[HSE06] CaAl3BO7 (space group P-1): calculated electronic band gap = 6.51 eV
[r²SCAN] CuCrO4 (space group Cmcm), V_O^×: change in net spin moment caused by a single vacancy = 1.61 μ_B
[r²SCAN] CeCoSi (space group Pnma) (remark: the magnetic order is undecided): magnetization M = 0.27 Bohr magnetons per atom
[r²SCAN] Se5S (space group C2): atomic volume = 28.9 Å3/atom
[r²SCAN] Cr3TeSe3 (space group P63/m): magnetization M = 1.43 Bohr magnetons per atom
[GW (G₀W₀@r2SCAN)] MgZnGeSeBrCl3 (space group P3m1), start: r²SCAN: calculated electronic band gap = 3.59 eV
[r²SCAN] FeB(001) surface (space group I41/amd): γ_surf = 2.43 J/m^2
[HSE06, as a correction to r2SCAN+rVV10] CsRbLiGaAs2 (space group Cmce), (010) surface: ionisation energy calculated with HSE06 = 1.48 eV, hybrid-functional (HSE06) electron affinity at the most stable facet = -0.05 eV
[r2SCAN+U] PbCuO2 (space group Imma): magnetization M = 0.00 Bohr magnetons per atom
[r²SCAN] SrCrN2 (space group P21/c): equilibrium crystal shape (ECS) elongation = 1.05, flatness of the equilibrium crystal shape = 1.5, Wulff area ratio A_{hkl}/A_total for the dominant form = 34 %, average surface energy γ_avg of the Wulff particle = 0.90 J/m^2, formation energy E_f of 5 nm NPs = -0.841 eV per atom, sphericity of the equilibrium crystal shape = 0.89
[HSE06] InB3O5 (space group P212121): calculated electronic band gap = 1.32 eV
[r2SCAN+U+rVV10] monoclinic MnC2O4·2H2O: atomic volume = 9.3 Å3/atom; vs measured: volume = 9.98 Å³/atom (diffraction)